First-principles data

beta-FeB [Pnma] was studied in vdW-DF-cx, where its orientation-averaged shear modulus G equals 140 GPa, its Young's modulus of a randomly oriented polycrystal equals 364 GPa, its isotropic Poisson's ratio equals 0.300, its elastic stiffness coefficient c$_{11}$ equals 384 GPa, its elastic stiffness coefficient c$_{12}$ equals 273 GPa and its elastic stiffness coefficient c$_{13}$ equals 197 GPa. As measured, it has a Young's modulus of 343 GPa (298 K) and a Poisson's ratio of 0.15.
Within LAK, orthorhombic OsB2 [Pmmn] is found to have an elastic stiffness coefficient c$_{33}$ of 754 GPa, an elastic stiffness coefficient c$_{44}$ of 186 GPa and an elastic stiffness coefficient c$_{66}$ of 208 GPa.
Within HSEsol, Cs3Cu2I5 [Pnma] is found to have a cell volume per atom of 42 Å³/atom. When it is measured, the volume is 42.57 Å³/atom (diffraction).
MgFe$_{2}$O$_{4}$ [Imma] was studied in HSEsol (remark: without LO-TO splitting), where its highest optical phonon frequency at Γ equals 730 1/cm.
HgCdSBr [Cmmm] was studied in revPBE, where its a equals 12.008 Å, its lattice constant b equals 33.825 Å and its c equals 4.298 Å.
Within HSE06+D3, YB$_{6}$ [Pm$\bar{3}$m] is found to have an orientation-averaged shear modulus G of 86.3 GPa, a Young's modulus of a randomly oriented polycrystal of 225 GPa, an isotropic Poisson's ratio of 0.301, an elastic stiffness coefficient c$_{11}$ of 509 GPa, an elastic stiffness coefficient c$_{12}$ of 27.8 GPa and an elastic stiffness coefficient c$_{13}$ of 27.8 GPa. As measured, it has a Young's modulus of 383 GPa.
Within LAK, KEuGeS$_{4}$ [P2$_{1}$] is found to have a magnetization M of 0.9 μB per atom.
Within rev-vdW-DF2, BiTaO4 [Pnna] is found to have a cell volume per atom of 14 Å³/atom. Experimentally, BiTaO4 (Pnna) has a volume of 13.72 Å³/atom (diffraction).
Within MACE-MPA-0 (a learned potential that was trained on PBE), at its own relaxed structure and not DFT's, cubic La$_{2}$O$_{3}$ is found to have a ΔH$_{f}$ of -3.4 eV atom⁻¹. When La2O3 (P-3m1) is measured, the formation enthalpy is -430.5 kcal/mol (298 K).
Within DFT-PBEsol, Ba$_{2}$ZnSi$_{2}$O$_{7}$ [C2/c] is found to have a static ε$_{r}$ of 10. Experiment gives Ba2ZnSi2O7 (C2/c) a static permittivity of 8.09 (polycrystal, microwave measurement at 12.5 GHz).
Within PBE+D3, orthorhombic CaZrO$_{3}$ [Pnma] is found to have an elastic stiffness coefficient c$_{33}$ of 256 GPa, an elastic stiffness coefficient c$_{44}$ of 80.7 GPa and an elastic stiffness coefficient c$_{66}$ of 91.4 GPa.
Within BEEF-vdW, rock-salt RbI [Fm$\bar{3}$m] is found to have a ΔH$_{f}$ of -1.6 eV atom⁻¹. As measured, it has a formation enthalpy of -330 kJ/mol, or -1.7 eV/atom (298 K, thermochemical table).
Within r²SCAN-L, antifluorite Be$_{2}$C is found to have an a of 4.322 Å. As measured, it has a = 4.342 Å (fluorite type).
FeAl$_{2}$O$_{4}$ [Fd$\bar{3}$m] was studied in rev-vdW-DF2, where its ΔH$_{f}$ equals -2.6 eV atom⁻¹. In experiments on it, the formation enthalpy is -1995.3 kJ/mol (298 K).
Within DFT-HSE06, Ba2InSbSe5 [Cmc21] is found to have a calculated minimum direct band gap of 2.06 eV.
Within vdW-DF2, K$_{2}$S [Fm$\bar{3}$m] is found to have an a of 7.495 Å. In experiments on K2S (Fm-3m), a = 7.39 Å (fluorite, X-ray diffraction).